DFT results

At the PBE+U level, Ga2FeMnF10 [C2/m, monoclinic] shows a net spin moment of 0.64 μB/atom.

At the r2SCAN level, a freestanding sheet of ordered CdI1.5Cl0.5 shows an EA of 3.94 eV.

At the PBEsol level, magnesium metasilicate (MgSiO3) [C2/m, monoclinic] shows a B0 of 171 GPa. When MgSiO3 (orthorhombic) is measured, the bulk modulus is 107.79 GPa (single crystal, 298 K, adiabatic, Hill average from single-crystal constants, Brillouin scattering).

At the RPBE level, a N-for-Si substitution (next to 1 C) in Si7C [P-43m, cubic] (1 in 28) (remark: doubtful) shows an electronic DOS in a window of about ±0.4 eV centered on the Fermi energy of 0.127 states/eV per atom.

At the WC level, Co2PdPt [Pmmm, orthorhombic] shows a net spin moment of 1.13 μB/atom.

At the PBEsol level, a ZnNi2Fe(110) slab [Pmmm, orthorhombic] (4.1 Å film) shows a net spin moment of 0.96 μB/atom.

According to r2SCAN, an Ag-for-Pt substitution in Ni4Pd2PtMn [P4mm, tetragonal] (1 in 4) has a unit-cell parameter a of 3.735 Å, a lattice parameter c of 7.349 Å, an avg. dopant–NN distance (12 neighbors) of 2.680 Å and a change in cell volume per atom of 0.244 %.

According to vdW-DF-cx, a (010) film of PtNiSi2 (about 11 Å thick (on the ordered crystal's own axes)) has an E_vac − EF of 4.84 eV.

At the PBEsol level, an AgNaH2F4(010) slab [C2/m, monoclinic] (3.5 Å film) shows an EA of 2.97 eV.

According to MACE-MPA-0 (machine-learned potential), an In-for-Al substitution in AlMg [R-3m, rhombohedral] (1 in 16) has a substitution energy of -0.09 eV.

At the MS2 level, neutral Al on the In site in AlGa2InP4 [Amm2, orthorhombic] (32-atom cell, from the pure elements) (remark: doubtful: it includes the strain energy of another functional's geometry) shows a formation energy E_f of -1.29 eV.

According to PET-OMat-S (machine-learned potential), a CuCa2(010) slab [Pnma, orthorhombic] (4.1 Å film) has a surface energy σ of 0.61 J/m^2.

According to PBEsol, a NiAs-type vanadium monophosphide(10-10) slab (8.0 Å film) has an electronic DOS in a window of about ±0.2 eV centered on the Fermi energy of 0.906 states/eV per atom.

At the PBEsol level, NbZrTiN3 [Fmm2, orthorhombic] shows a mean atomic volume of 10.6 Å³/atom.

At the MACE-MPA-0 (machine-learned potential) level, a neutral missing S atom (site 2 of 4) in Mo4S4SeTe3 [P3m1, trigonal] (36-atom cell, from the pure elements) (remark: doubtful: it includes the strain energy of another functional's geometry) shows a formation energy E_f of 2.65 eV.

According to PBE, an AgCo(11-20) slab [R-3m, rhombohedral] (6.8 Å film) has an E_vac − EF of 4.27 eV.

At the AM05 level, a neutral missing O atom in bismuth oxyselenide (Bi2O2Se) [I4/mmm, tetragonal] (25-atom cell) shows a computed largest energy gap near the Fermi level of 0.582 eV and a computed gap between the highest occupied and lowest unoccupied levels of 0.582 eV.

At the PBEsol level, a Ni-for-Li substitution in lithium iron arsenide (LiFeAs) [P4/nmm, tetragonal] (1 in 8) shows an electronic DOS in a window of about ±0.4 eV centered on the Fermi energy of 0.650 states/eV per atom, a spin polarization ratio near the Fermi energy of -29.54 %, a net spin magnetisation per cell of 4.229 μB and a largest atomic spin magnetic moment of 1.181 μB.

According to PBEsol, neutral Al on the Sb site (next to 3 Al and 1 Ga) in Al3Ga2As3Sb2 [P1, triclinic] (30-atom cell, from the pure elements) has a formation energy E_f of 1.90 eV.

According to rSCAN, zincblende gallium monophosphide has a mean atomic volume of 20.5 Å³/atom. When it is measured, the volume is 20.24 Å³/atom (diffraction).

According to r2SCAN, a Sn-for-Zr substitution (6-fold site) in Ni2Zr4N [Fd-3m, cubic] (1 in 16) has an electronic DOS in a window of about ±0.4 eV centered on the Fermi energy of 0.822 states/eV per atom.

According to PW91, an Al3GaInAs5(11-20) slab [R3m, rhombohedral] (4.1 Å film) has an ionization potential (IP) of 5.41 eV.

At the PBE level, a L10 PtPd(101) slab (4.6 Å film) shows a surface energy σ of 1.45 J/m^2.

According to r2SCAN, a freestanding sheet of Zr2Hf2S5Se3 [Cm, monoclinic] (2 layers) (remark: doubtful) has a me* of 0.40 m₀.

According to PET-OMat-S+D3(BJ) (machine-learned potential), a C-for-N substitution (site 2 of 6) in ordered Ga0.5Al0.5N [Cm, monoclinic] (1 in 12) has a substitution energy of 3.89 eV.

At the PBE level, ordered ZnSe0.5Te0.5 [Pmn21, orthorhombic] shows a mh* (harmonic average over directions) of 0.216 m₀.

According to r²SCAN+D3(BJ)-ATM, fergusonite yttrium orthoniobate has a mh* (harmonic average over directions) of 1.828 m₀.

According to Tersoff (force field), a neutral single vacancy (site 2 of 2) in 4H-germanium (72-atom cell, from the pure elements) has a formation energy E_f of 3.60 eV.

According to LDA, a SnCdSeTe(11-20) slab [R3m, rhombohedral] (4.3 Å film) has a computed band gap of 1.34 eV.

At the PBE+D3(BJ) level, P substituting for S (next to 3 Ga) in InGaS2 [P-6m2] (25% P) shows a unit-cell parameter a of 3.792 Å, a lattice parameter c of 15.37 Å, an avg. dopant–NN distance (3 neighbors) of 2.296 Å and a change in cell volume per atom of 0.421 %.

According to HSE06@PBE, a Ga2AlLi3S3Se3(010) slab [Cm, monoclinic] (16.5 Å film) has an EA of 4.02 eV.

At the HSE06@PBE level, a sheet of BaPbSn2F8 [C2/m] (2 layers) shows an ionization potential (IP) of 6.71 eV.